First-principles data

Crystal; Symmetry; Case; Theory; Remark; Result; experiment
Co2HfSi2; I4/mmm; -; HSE06 hybrid DFT; doubtful: the average over energy may be far from the value at the Fermi level itself, and can even change the other way; mean density of states in a window of roughly ±0.2 eV centred on E_F 0.266 states/eV per atom; -
Cu4Zr2Te5S; Cm; -; r2SCAN meta-GGA; -; "lattice parameter a 20.10 Å; b-axis lattice constant 4.052 Å; c-axis length 7.310 Å; calculated density 6.248 g cm⁻³; average nearest-neighbor distance 2.540 Å; β angle of the conventional unit cell 98.74 degrees"; -
CaCu2O3; Pmmn; +3% [100] uniaxial strain, lateral dimensions fixed; LAK; -; calculated E_gap 0.00 eV; -
Sc5NiAg4; P4/mmm; -; optB86b-vdW; -; mean density of states in a window of roughly ±0.2 eV centred on E_F 0.870 states/eV per atom; -
C7H6N4S; P-1; at 1 GPa; PET-OMat-S+D3(BJ) (machine-learned potential); -; volume 10.0 Å^3/atom; C7H6N4S (P-1) at ambient pressure: volume 11.13 Å³/atom (100 K, diffraction)
Pb2Bi2S7; Imma; -; DFT-LDA; doubtful: it includes the strain energy of another functional's geometry; formation energy per atom -0.27 eV/atom; -
C2H7N3O2; P-1; +1.2% biaxial strain parallel to (010); rVV10; -; "strain-induced change in total energy 0.214 meV per atom; avg. in-plane stress (+ = tension) 0.298 GPa"; -
BaZnSb2; P4/nmm; +2.4% biaxial strain in the (001) plane, other dimensions held; HSE06 hybrid DFT; doubtful; mean density of states in a window of roughly ±0.2 eV centred on E_F 0.111 states/eV per atom; -